Simulation summary

r²SCAN+D4 predicts that Ga2SeS (space group P-3m1, no. 164) has a volume of 23.1 Å³/atom.
DFT (r2SCAN) gives Sr2PtTe (space group Fm-3m, no. 225) a volume of 29.0 Å³/atom.
DFT (r2SCAN) gives Mg3Al4Mo(HPO4)4(PO4)4·8H2O (space group P1) a volume of 10.1 Å³/atom.
r²SCAN+U predicts that K2Mn3F8 (space group Cmmm, no. 65) has a volume of 14.6 Å³/atom.
Measurements on VP (P63/mmc) find a volume of 13.62 Å³/atom (diffraction). optB86b-vdW gives NiAs-type vanadium phosphide a volume of 13.2 Å³/atom.
r²SCAN+rVV10 predicts that Ca2BiVO6 (space group Cmc21, no. 36) has a volume of 14.4 Å³/atom.
DFT (r2SCAN) predicts that TiTa3C4 (space group Cmmm, no. 65) has a volume of 10.9 Å³/atom.
hybrid DFT (HSE06) gives ZnBeTe2 (space group I-42d, no. 122) a volume of 25.4 Å³/atom.